Simulation summary

In₂Rh₂Sn (P3̄m1), (101̄0) surface plane, 11.5 Å film by HISS+SOC (remark: doubtful: it includes the strain energy of another functional's geometry) → surface energy 1.5 J/m²
FeCo5Pd2 (P3m1), (11-20) surface, 6.4 Å film by PBEsol → surface energy 2.3 J/m²
FeSiTa (Pnma), (100) surface plane, 12.2 Å film by PBEsol → work function 5.1 eV
Ge₂Ni₉Pb (P3̄m1) by PET-OMat-S (machine-learned potential) → bulk modulus 171 GPa
FeN₃Sr₃ (P6₃/m), V_Fe⁰, 28-atom cell by r2SCAN → mean outward shift of the defect site's first shell of neighbours 0.556 Å, largest shift of a host atom 0.566 Å
ScPtZn (Cmcm) by r2SCAN → lattice constant a 4.233 Å, lattice constant b 9.249 Å, lattice constant c 5.241 Å; vs expt.: a = 4.253, b = 9.184, c = 5.233 Å (single crystal, single-crystal X-ray diffraction, on the paper's own axes)
V6IrAl (Pm-3) by rev-vdW-DF2 → density of states within about 0.4 eV of the Fermi level 0.975 states/eV per atom
AgAl₃Y₄ (P4/mmm), (110) surface plane, 7.5 Å film by HSE06 → density of states within about 0.2 eV of the Fermi level 0.703 states/eV per atom
O₂Pr₂Te (I4/mmm), (101) surface plane, 3.8 Å film by PBEsol → magnetic moment 0.8 μB per atom
AgAu₂Sr₅ (Fmmm), Cu_Au (site 2 of 2), 1 in 8 by SOGGA11 → density of states within about 0.4 eV of the Fermi level 0.714 states/eV per atom
CaNiPt3O8 (R-3m), neutral O vacancy (next to 1 Ni and 2 Pt), 26-atom cell by HSE06 → mean outward shift of the defect site's first shell of neighbours -0.030 Å, largest shift of a host atom 0.187 Å
Ga2SeS, sheet by r²SCAN+D3(BJ)-ATM → electron affinity 3.6 eV
BaPdGe3 (I4mm) by HSE06 → theoretical band gap 0.0 eV
CoAgCu4 (P4mm), (110) surface, 5.5 Å film by HISS → theoretical band gap 0.0 eV
GePt₁₂Si₃ (Cm) by MS-PBEl (remark: doubtful: it includes the strain energy of another functional's geometry) → energy of mixing from Pt3Si and Pt3Ge in the C2/m structure 2.807 meV/atom
Al2S2Se (I41md) by PBEsol → elastic constant C33 49.39 GPa, elastic constant C44 21.05 GPa, Poisson's ratio (Hill average) 0.225, longitudinal speed of sound in a polycrystal 4.487 km/s, transverse speed of sound in a polycrystal 2.672 km/s, elastic Debye temperature 305.4 K
Al₂As₅Ga₄P (P1) by HSE06 → theoretical widest gap near the Fermi level 1.849 eV, theoretical gap between filled and empty levels 1.849 eV
AuBaGe₂ (Cmcm) by SevenNet-0 (machine-learned potential) → volume 25 Å³ per atom
AuSnU (P6₃/mmc), (112̄0) surface plane, 5.0 Å film by PBEsol → mean distance to the nearest neighbour 2.889 Å, distance between the film's outermost nuclei 2.917 Å, shortest distance between two atoms 2.882 Å
O₆Sn₂V (C2/m) by GAM → magnetic moment 0.1 μB per atom
AuIn₄Ni (P4/mmm) by PET-OMat-S (machine-learned potential) (remark: without LO-TO splitting) → highest zone-center phonon 169 cm⁻¹
La2PtSe (R-3m), (10-10) surface, 12.0 Å film by HSE06 → work function 3.2 eV
CoSiZr (Pnma), (100) surface plane, 9.6 Å film by r2SCAN → density of states within about 0.2 eV of the Fermi level 0.589 states/eV per atom
FeB-type BTi by r²SCAN+SOC → density of states within about 0.4 eV of the Fermi level 0.493 states/eV per atom
AsAuSr (P6̄m2), Hg_Au (site 2 of 2), 1 in 12 by optB86b-vdW (remark: doubtful: it includes the strain energy of another functional's geometry) → substitution energy 1.0 eV
AlHf₄Ni (P4/mcc), (101) surface plane, 8.1 Å film by r²SCAN+rVV10 → theoretical band gap 0.0 eV
BiMg₄Pd, (001)-oriented slab, about 10 Å thick (on the ordered crystal's own axes) by HSE06 (remark: doubtful: this k-mesh is coarse for a metal) → work function 3.7 eV
ZrInSeS (R3m), W substituting for Zr, 1 in 7 by rev-vdW-DF2 (remark: doubtful: it includes the strain energy of another functional's geometry) → substitution energy 3.4 eV
Ta4AlB10 (P6/mmm), Nb substituting for Ta (site 1 of 2), 8.33% Nb by HSE06 → density of states within about 0.4 eV of the Fermi level 0.212 states/eV per atom
B2 FK, S_F, 1 in 16 by AM05 → net spin moment of the cell 1 μB, largest spin moment on one atom 0.652 μB
Mn3Ge (Pm-3m), Pt substituting for Ge, 1 in 8 by HSE06 → density of states within about 0.4 eV of the Fermi level 0.406 states/eV per atom, spin polarisation near the Fermi level -40.18 %, net spin moment of the cell 79.25 μB, largest spin moment on one atom 3.502 μB
Y3NiGa3Sn2 (P-62m) by r2SCAN → formation energy -0.7 eV per atom